{"compound": "Ba2SrUO6", "space_group": "R-3", "method": "DFT-HSE06", "calculated Eg (direct) [eV]": 4.21}
{"compound": "CdZn(OH)₄", "space_group": "Cc", "method": "DFT-HSE06", "calculated Eg (direct) [eV]": 3.87}
{"compound": "Li2ZnTiO4", "space_group": "Pmn21", "method": "DFT-HSE06", "calculated Eg (direct) [eV]": 6.13}
{"compound": "NiTiO(PO₄)", "space_group": "C2/c", "method": "r²SCAN+U", "calculated Eg (direct) [eV]": 1.71}
{"compound": "Na2GeBr4", "space_group": "Cmmm", "method": "r²SCAN+rVV10", "calculated Eg (direct) [eV]": 3.29}
{"compound": "K4Ac7Cl25", "space_group": "Pm", "method": "HSEsol", "calculated Eg (direct) [eV]": 6.03, "calculated band gap including spin-orbit coupling [eV]": 5.93, "ρ [g/cm^3]": 4.22, "E_compound − E_competing phases [meV per atom]": 18}
{"compound": "Na₂B₂F₇(BF₄)", "space_group": "C2", "method": "DFT-PBE", "calculated Eg (direct) [eV]": 7.12}
{"compound": "KHgBO₃", "space_group": "P2₁/m", "method": "DFT-HSE06", "calculated Eg (direct) [eV]": 3.32}
{"compound": "CaMg₃Se₄", "space_group": "Pm", "method": "HSEsol", "calculated Eg (direct) [eV]": 3.39, "ρ [g/cm^3]": 3.20, "E_compound − E_competing phases [meV per atom]": 118}
{"compound": "Sr₄Ta₂O₉", "space_group": "P3̄m1", "method": "DFT-HSE06", "calculated Eg (direct) [eV]": 5.04, "ρ [g/cm^3]": 6.21}
{"compound": "silica", "space_group": "I4̄m2", "method": "DFT-HSE06", "calculated Eg (direct) [eV]": 7.47, "experiment": "SiO2 (P42/mnm): optical gap 8.75 eV (single crystal, 290 K, optical absorption threshold)"}
{"compound": "lanthanum titanium oxynitride", "space_group": "Ima2", "method": "DFT-HSE06", "calculated Eg (direct) [eV]": 2.28, "ρ [g/cm^3]": 6.35}